DFT results

LiBi3O4F2 [Cm], no spin by DFT-r2SCAN → average volume per atom 15.5 Å^3/atom
DyMgRhPb intermetallic [F-43m, cubic] by DFT-r2SCAN (remark: 4f levels left out) → calculated band-gap energy 0.00 eV
BaAgSn3 intermetallic [I4mm, tetragonal] by DFT-r2SCAN → average volume per atom 29.1 Å^3/atom
KBiO2 (potassium bismuth oxide) [C2/c, monoclinic] by DFT-HSE06 → ΔHf -1.32 eV/atom
Sm4Ni3WO12 (samarium nickel tungsten oxide) [P-1, triclinic] by DFT-HSE06 (remark: 4f levels left out) → calculated minimum direct band gap 3.15 eV
CsK2Cd3P3 (cesium potassium cadmium phosphide) [P-62m, hexagonal], element: K by PBEsol, harmonic → lowest non-acoustic phonon frequency at Γ using the PBEsol functional (negative values denote imaginary modes) 60 cm-1, highest zone-centre vibrational frequency in PBEsol neglecting LO–TO splitting 334 cm-1, lowest phonon frequency at cell-doubling q-points (PBEsol, negative if imaginary) 24 cm-1, PBEsol frequency of the most unstable phonon mode (negative, or 0 if no mode is unstable) 0 cm-1, upper edge of the PBEsol phonon spectrum 334 cm-1, mean vibrational frequency calculated with the PBEsol functional 132 cm-1
ZrCoPH [P4/nmm] by DFT-r2SCAN → calculated band-gap energy 0.00 eV
Mn2FeIr5 intermetallic [P4/mmm, tetragonal] by DFT-r2SCAN → ΔHf -0.24 eV/atom
CsAlGeSe4 [I222, orthorhombic] by DFT-PBE → D_calc 3.49 g/cc, energy above the lowest-energy combination of other phases -80 meV atom⁻¹, cohesive energy (E_coh) 3.46 eV/atom
HSi2O3Cl [P3] by optB86b-vdW → ΔHf -2.07 eV/atom
alpha-Zr2N2S by DFT-r2SCAN → D_calc 5.52 g/cc, energy above the lowest-energy combination of other phases 11 meV atom⁻¹
VRhAs (vanadium rhodium arsenide) [Pnma, orthorhombic] by DFT-HSE06 → Eg^HSE06 0.25 eV
Mn4F11 (manganese fluoride) [P-1, triclinic] by r²SCAN+U → total magnetic moment per atom 0.00 Bohr magnetons per atom
Na6Mn5Te8 (sodium manganese telluride) [C2, monoclinic] by DFT-r2SCAN → energy above the lowest-energy combination of other phases 24 meV atom⁻¹
gamma-manganese tetraphosphide by the RPA on formation and cohesion (on PBEsol's orbitals) → RPA atomization energy per atom 3.58 eV/atom
MgInAlS4 (magnesium indium aluminum sulfide) [I-4, tetragonal] by DFT-PBE → calculated minimum direct band gap 2.15 eV
Hg5O2I2 [P-1] by r²SCAN+D4 → ΔHf -0.28 eV/atom
Sm2Zn6As7 [R-3m] by DFT-r2SCAN → D_calc 6.03 g/cc, energy above the lowest-energy combination of other phases 12 meV atom⁻¹, density of states at the Fermi level 0.14 per eV per atom
arsenic trioxide [Fdd2, orthorhombic] by r²SCAN+rVV10 → average volume per atom 16.0 Å^3/atom [measured: As2O3 (P21/c): volume 15.41 Å³/atom (diffraction)]
CdCr2Te4 [Fd-3m] by r²SCANh → ΔHf -0.56 eV/atom
Sr2(NO3)(OH)3 [P-62m] by DFT-PBE → average volume per atom 11.6 Å^3/atom [measured: volume 11.20 Å³/atom (293 K, diffraction)]
orthorhombic LuAP, gap: G0W0, wavelength: 589, thickness: 500 by G₀W₀@r²SCAN → one-shot GW gap Eg to which the spectrum is adjusted 8.75 eV
ZnBe2MoN4 (zinc beryllium molybdenum nitride) [I-42m, tetragonal] by r²SCANh → total magnetic moment per atom 0.00 Bohr magnetons per atom
Lu3Ga2B3O12 [Ia-3d, cubic] by PBE0 → calculated minimum direct band gap 5.57 eV, D_calc 7.92 g/cc, energy above the lowest-energy combination of other phases 142 meV atom⁻¹
Ba2Rh9Cd2Zn6 [R-3m] by DFT-r2SCAN → total magnetic moment per atom 0.00 Bohr magnetons per atom
Ba5Te3I4 [C2/m] by DFT-r2SCAN → D_calc 4.51 g/cc, cohesive energy (E_coh) 3.85 eV/atom
Ti3Fe9Si4 (titanium iron silicide) [Cmmm, orthorhombic] by DFT-r2SCAN → average volume per atom 11.1 Å^3/atom
GdPtAl2 intermetallic [Cmcm, orthorhombic] by DFT-r2SCAN → K0 98 GPa
CuW3TeI5 [P-1, triclinic] by r²SCAN+rVV10 → average volume per atom 30.3 Å^3/atom
TbMgIn [P-62m] by DFT-PBE → shear modulus 39 GPa, Young's modulus 94 GPa
LiTiPd2Sb2 (lithium titanium palladium antimonide) [I-42d, tetragonal] by DFT-PBE → ΔHf -0.62 eV/atom
ZrGeAs [P4/nmm, tetragonal] by DFT-r2SCAN → total magnetic moment per atom 0.00 Bohr magnetons per atom